DFT results

RuTiSrBaO6 (P4mm), under biaxial strain of -2.25% in the (110) plane; LAK; density of states within about 0.2 eV of the Fermi level: 0.136 states/eV per atom
FeMoB (P-62m), keeping the NbFeB lattice; DFT (PBEsol); density of states within about 0.2 eV of the Fermi level: 0.649 states/eV per atom; spin polarisation near the Fermi level: -3.70 %
rocksalt tantalum carbide (Fm-3m); DFT-LDA; density of states within about 0.2 eV of the Fermi level: 0.324 states/eV per atom; mean Fermi velocity: 9.342 10⁵ m/s; Drude plasma energy (mean over directions): 8.094 eV; resistivity times mean free path, ρλ (mean over directions): 7.075 10⁻¹⁶ Ω m²; vs lab value: plasma energy = 7.9 eV (fit to optical phase data)
NbTiSi2 (Immm), under biaxial strain of -0.5% in the (001) plane; optB86b-vdW; density of states within about 0.2 eV of the Fermi level: 0.487 states/eV per atom; mean Fermi velocity: 5.405 10⁵ m/s